First-principles data

Task: estimate the r2SCAN result for Cu3MoO6 (space group Ia-3).
Answer: calculated smallest direct gap 0.92 eV

Task: estimate the r2SCAN result for a (110)-oriented AgLiN₂S₂Ti₂ surface (space group Pmm2) (remark: perhaps lowered by a distortion).
Answer: surface energy γ 2.13 J m⁻²

Q: What does r2SCAN+rVV10 give for Fr₅InTe₄ (space group I222)?
A: The atomic volume is 56.8 Å3/atom.

Task: estimate the r2SCAN result for AlFeGa₂ (space group Cmcm).
Answer: crystallographic density Dx 6.40 g cm⁻³, cohesion energy 3.54 eV per atom and density of states at the Fermi level 0.26 per eV per atom

Task: estimate the HSE06 result for Mg3Al3N5 (space group P21/c).
Answer: E_f -1.16 eV per atom

Q: What does r2SCAN+U give for C₂CuMnO₆ (space group C2/m)?
A: The B0 is 69 GPa.

Task: estimate the r2SCAN+rVV10 result for B₂O₃ (space group R3).
Answer: atomic volume 16.6 Å3/atom
Experiment gives B2O3 (P3121) a volume of 9.05 Å³/atom (diffraction).

Task: estimate the r2SCAN result for Ga2HfO3 (space group Pc).
Answer: crystallographic density Dx 7.44 g cm⁻³, energy relative to the most stable decomposition products 41 meV atom⁻¹, cohesion energy 5.88 eV per atom and density of states at the Fermi level 0.05 per eV per atom

Q: What does r2SCAN give for Co₄Fe₈Y (space group I4/mmm)?
A: The E_f is -0.09 eV per atom.

Task: estimate the PBEsol with ACBN0's U's result for Cs4MnFe3O8 (space group P-4).
Answer: calculated energy gap Eg at the ACBN0 level 0.63 eV

Task: estimate the r2SCAN+rVV10 result for KSbZn (space group P6₃/mmc).
Answer: elastic shear modulus 22 GPa and Young modulus 54 GPa

Task: estimate the r2SCAN result for C₂Nb₂Ta (space group R3̄m) (spin polarization neglected).
Answer: atomic volume 12.9 Å3/atom

Q: What does r2SCAN+U+rVV10 give for MoF6 (space group Pnma)?
A: The crystallographic density Dx is 3.72 g cm⁻³ and the energy relative to the most stable decomposition products is -317 meV atom⁻¹.
In the lab, it shows a density of 3.519 g/cm³ (orthorhombic, 77.16 K).

Task: estimate the r2SCAN result for Ba₂Sc₂Te₅ (space group Pnma).
Answer: atomic volume 33.8 Å3/atom

Q: What does r2SCAN+U+rVV10 give for I₁₁Mn₂Rb₇ (space group P1)?
A: The crystallographic density Dx is 3.93 g cm⁻³ and the energy relative to the most stable decomposition products is 31 meV atom⁻¹.

Task: estimate the r2SCAN result for CrCu₃W₂ (space group P4mm).
Answer: maximum local magnetic moment 3.04 μB, volume magnetization μ0M 0.02 T and absolute DOS spin polarization at EF 1 %

Task: estimate the r2SCAN+U result for IrNi₃O₅ (space group P1̄) (remark: the magnetic order is undecided).
Answer: maximum local magnetic moment 1.67 μB and volume magnetization μ0M 0.00 T

Task: estimate the the RPA on formation and cohesion (on r2SCAN's orbitals) result for Pd7In5 (space group C2/m).
Answer: RPA cohesive energy 3.70 eV per atom

Task: estimate the r2SCAN+rVV10 result for Br₂₄Cd₁₃ (space group P3̄).
Answer: calculated energy gap 0.63 eV

Q: What does r2SCAN give for La₃NiO₄ (space group Cmmm)?
A: The atomic volume is 20.6 Å3/atom.

Q: What does r2SCAN give for Co₃Cu₅Ni₂Pd₂ (space group P4/nmm) (remark: the magnetic order is undecided)?
A: The maximum local magnetic moment is 2.04 μB, the volume magnetization μ0M is 0.58 T, the absolute DOS spin polarization at EF is 55 % and the energy of the lowest non-ferromagnetic order relative to the ferromagnetic state is -0.3 meV per magnetic atom.

Task: estimate the r2SCAN result for GeIrLi₂O₆ (space group Pnn2).
Answer: B0 129 GPa

Q: What does r2SCAN give for Fe₄KN₄ (space group I4/m)?
A: The total magnetic moment per atom is 0.00 μB/atom.

Q: What does HSE06+D3 give for CdTe (space group Pa3̄)?
A: The calculated energy gap is 0.92 eV.
Experiment gives CdTe (F-43m) a band gap of 1.5 eV (single crystal, 300 K, photoacoustic absorption edge).

Q: What does r2SCAN give for Al₂Mg₂O₅ (space group C2/m)?
A: The atomic volume is 9.4 Å3/atom.

Q: What does r2SCAN give for Cu₂Mg₂O₃ (space group P4/mmm)?
A: The crystallographic density Dx is 5.02 g cm⁻³, the energy relative to the most stable decomposition products is 264 meV atom⁻¹, the cohesion energy is 4.47 eV per atom and the density of states at the Fermi level is 0.16 per eV per atom.

Q: What does r2SCAN+rVV10 give for Ga₂MnP₄Zn₂ (space group P222₁)?
A: The E_f is -0.42 eV per atom.

Task: estimate the r2SCAN result for Al₃CuTi₂ (space group P6₃/mmc).
Answer: maximum local magnetic moment 0.67 μB, volume magnetization μ0M 0.22 T, absolute DOS spin polarization at EF 37 % and energy of the lowest non-ferromagnetic order relative to the ferromagnetic state 18.2 meV per magnetic atom

Q: What does r2SCAN+U give for CoCs₄Cu₄F₂₄MgSc (space group P2/m)?
A: The E_f is -2.53 eV per atom.

Task: estimate the r2SCAN result for NaO₃Sb (space group C2/c).
Answer: crystallographic density Dx 4.65 g cm⁻³, energy relative to the most stable decomposition products 48 meV atom⁻¹ and cohesion energy 4.17 eV per atom
In experiments on NaO3Sb (brizziite, R-3), the density is 4.95 g/cm³ (calculated from X-ray cell).

Task: estimate the HSE06 result for BaMn₃S₄ (space group P2/c).
Answer: atomic volume 26.1 Å3/atom

Task: estimate the G0W0 from HSE06 with spin-orbit coupling result for AsHgNa (space group P6₃mc).
Answer: signed inversion gap at the G0W0 level (negative when bands are inverted) -0.18 eV, energy margin of the class assignment at the G0W0 level 0.18 eV and lasting inversion energy from one-shot GW 0.00 eV